Calculated properties

At the DSH level, K2Mg2PAs (P4mm, tetragonal) shows a calculated direct gap E_g,dir of 2.563 eV.

According to PET-MAD-S 1.6 (machine-learned potential), CsLiAu2F8 (Imm2, orthorhombic) has an atomic volume of 17.2 Å³ per atom.

According to HSE06+D3(BJ), orthorhombic CuGeO3 (Pmma) (-1% biaxial strain in the (001) plane) (remark: not the ground state) has a lowest ω_opt(Γ) (< 0 if imaginary) of 58.05 cm⁻¹.

According to r2SCAN, SrMgGa4 (P6/mmm, hexagonal) has an enthalpy of formation of -0.36 eV per atom.

At the PET-MAD-S 1.6 (machine-learned potential) level, Cd7HgTe8 (P3m1) shows a bulk modulus K of 38 GPa.

According to mBEEF, Mg2Ni3In (R-3m) (remark: doubtful: it includes the strain energy of another functional's geometry) has an enthalpy of formation of -0.20 eV per atom.

According to PBEsol, RbVCl3 (P6_3/mmc, hexagonal) (remark: not the ground state) has a lowest ω_opt(Γ) (< 0 if imaginary) of 38.50 cm⁻¹.

According to HSE06, Ta2W3 (R-3m, rhombohedral) has a calculated band gap E_g of 0.00 eV.

According to r2SCAN, Cu2ZnZrSe4 (I-4, tetragonal) has a ρ of 5.389 g/cm³, an avg. NN distance r_NN of 2.447 angstrom, an a-axis length of 5.677 angstrom, a unit-cell edge length c of 11.46 angstrom and a mean distance between the zirconium site and the 4 closest atoms of 2.560 angstrom.

According to PBEsol, BaS (R3m, rhombohedral) has an atomic volume of 31.8 Å³ per atom. In experiments on BaS (Fm-3m), the volume is 32.58 Å³/atom (diffraction).

According to PET-OMat-S (machine-learned potential), Rh2Ni2AsP (P4mm, tetragonal) has an atomic volume of 12.7 Å³ per atom.

According to B3LYP+SOC, stannite Cu2CdSiTe4 (+1.5% isotropic strain within the (001) plane) has a lowest ω_opt(Γ) (< 0 if imaginary) of 47.97 cm⁻¹.

At the HSE06 level, BaPd2Sn (R-3m, rhombohedral) shows a calculated band gap E_g of 0.00 eV.

At the SCAN level, L12 MnPt3 (Pm-3m) (+2% biaxial strain in the (111) plane, other dimensions held) shows a DOS within ~0.2 eV of E_F of 0.667 states/eV per atom, an average Fermi velocity of 4.831 10⁵ m/s, a degree of spin polarisation around E_F of 29.34 %, a largest single-site spin moment (m_max) of 4.069 Bohr magnetons, a strain energy of 19.10 meV/atom and an average in-plane stress (tensile positive) of 10.29 GPa. As measured, unstrained MnPt3 (Cu3Au type, Pm-3m) has an ordered moment of 3.64 μB (for Mn, ordered state).

According to r2SCAN+SOC, AuSbSn (P4/nmm, tetragonal) has an enthalpy of formation of 0.14 eV per atom.

At the r2SCAN level, BaPtInSn2 (Imm2, orthorhombic) (-1.6% isotropic strain within the (001) plane) shows a DOS within ~0.2 eV of E_F of 0.380 states/eV per atom, a strain energy of 4.047 meV/atom and an average in-plane stress (tensile positive) of -1.483 GPa.

According to HSE12s, Rb2SrSnTe4 (I-42m, tetragonal) has an atomic volume of 40.1 Å³ per atom.

At the HSE06 level, RuPtO4 (Cmmm, orthorhombic) (+1.2% isotropic strain within the (001) plane) (remark: doubtful: the run may have ended in a false, metastable or unconverged electronic or spin state; without LO-TO splitting) shows a highest phonon wavenumber at q = 0 (without LO–TO splitting) of 749 cm⁻¹.

According to MS-B86bl, LaAu2ZnAl (I-4m2, tetragonal) has an atomic volume of 20.9 Å³ per atom.

According to PBEsol, Hg4Se3S (Amm2) has a calculated band gap E_g of 0.00 eV.

At the sX-LDA level, La3AlO (Pm-3m) shows a calculated band gap E_g of 0.00 eV.

At the rVV10 level, CoCuCrS4 (P222) shows a net magnetic moment μ of 0.28 μB/atom.

According to PBEsol, YPt3Ge (P4mm, tetragonal) (remark: without LO-TO splitting) has a highest phonon wavenumber at q = 0 (without LO–TO splitting) of 302 cm⁻¹.

At the HSE06 level, SrPt3Cu2 (P6/mmm) shows a calculated band gap E_g of 0.00 eV.

At the PBEsol level, Sc2Au2CuZnAl2 (P-4m2, tetragonal) shows an atomic volume of 16.2 Å³ per atom.

At the LDA level, KLi2F3 (Immm, orthorhombic) (+0.8% isotropic strain within the (010) plane) shows a calculated direct gap E_g,dir of 6.847 eV.

According to r2SCAN, BaNi2Ga2 (I4/mmm, tetragonal) has an enthalpy of formation of -0.23 eV per atom.

According to PBEsol, Al4NPAs2 (I-4, tetragonal) has a bulk modulus K of 97 GPa.

At the r2SCAN+rVV10 level, RbSrMgIn (F-43m) shows a DOS within ~0.2 eV of E_F of 0.920 states/eV per atom and an average Fermi velocity of 4.379 10⁵ m/s.

At the r2SCAN level, BaSrGaGe (Amm2, orthorhombic) shows an enthalpy of formation of -0.62 eV per atom.

According to HSE06, La4Mg3Ga (R-3m, rhombohedral) (at p = 1 GPa) has a calculated band gap E_g of 0.00 eV.

At the r2SCAN level, RhCu2In (P4/mmm, tetragonal) ([001] axis strained uniaxially by +2.4%) shows a lowest ω_opt(Γ) (< 0 if imaginary) of 115.8 cm⁻¹.